Computed values

Within r2SCAN, BCuHg2S4 (space group I-4, #82) is found to have a length of lattice vector a of 5.499 Å, a c of 10.19 Å, a density of 6.506 g cm⁻³, a nearest-neighbor distance averaged over all atoms of 2.147 Å and a mean nearest-neighbour distance of S of 1.942 Å. Within HSE06, CCa6Mg2N (space group P4/mmm, #123) (superlattice with a 1 + 1 repeat) is found to have a theoretical bandgap of 0.0 eV. Within PBEsol+DMFT, CdSiTi2 (space group R-3m, #166) is found to have a max. long-lived d moment (PM state) of 0.144 μ_B, a largest instantaneous d-shell magnetic moment of 1.667 μ_B and a quasiparticle mass enhancement of 1.188. A sheet of CoSe (two layers, parallel, Se over Se) was studied in HSE06, where its vacuum work function equals 4.6 eV. Within SevenNet-0 (machine-learned potential), AuNi8Sc2Zn (space group P-4m2, #115) (superlattice with a 1 + 1 repeat) is found to have an E_f of -0.4 eV per atom. Within rMS-RPBEl, HfS4V (space group P-3m1, #164) is found to have a net magnetization of 0.2 μB/atom. CCdHfZr (space group C2/m, #12) (superlattice with a 2 + 2 repeat) was studied in PBEsol, where its E_f equals -0.6 eV per atom. BeMg2SSe2 (space group Imm2, #44) was studied in LDA (remark: doubtful: it includes the strain energy of another functional's geometry), where its E_f equals -1.1 eV per atom. In experiments on N3TaZn2 (alloy, P63mc), the band gap is 2.4 eV (film, UV-Vis absorption). N3TaZn2 (space group Cmc21, #36) was studied in HSE06, where its theoretical bandgap equals 3.5 eV. Co2Fe2NiPt (space group P6/mmm, #191) (superlattice with a 2 + 2 repeat) was studied in PBEsol, where its E_f equals 0.0 eV per atom. A15 Cr3Ge was studied in EV93, where its N(E) within ~0.4 eV of EF equals 0.762 states/eV per atom. KO3Ti (space group C2/m, #12) was studied in PBEsol, where its modulus of rigidity (Hill average) equals 52.14 GPa, its Hill-averaged Young's modulus equals 135.2 GPa, its frequency of the highest optical mode at Γ in the computed cell equals 908.8 1/cm, its Poisson's ratio (Hill) equals 0.296, its longitudinal wave velocity of the polycrystalline aggregate equals 6.997 km/s and its transverse wave speed cT in a polycrystalline solid equals 3.763 km/s. BCCoSc (space group Pmm2, #25) (superlattice with a 2 + 2 repeat) was studied in MACE-MPA-0 (machine-learned potential), where its volume per atom equals 11 Å³ per atom. Within HSEsol, Cd2CsRbSb2 (space group P4mm, #99) is found to have a N(E) within ~0.4 eV of EF of 0.071 states/eV per atom and a frequency of the highest optical mode at Γ in the computed cell of 147.3 1/cm. Within AM05, AgLa4MgPb2 (space group P4/mmm, #123) (superlattice with a 1 + 1 repeat) is found to have an E_f of -0.4 eV per atom. Measurements on PdSe2 (layered pentagonal, Pbca) find a band gap of 0.5 eV (optical transmission and reflection). pyrite PdSe2 was studied in TASK, where its theoretical bandgap equals 0.0 eV.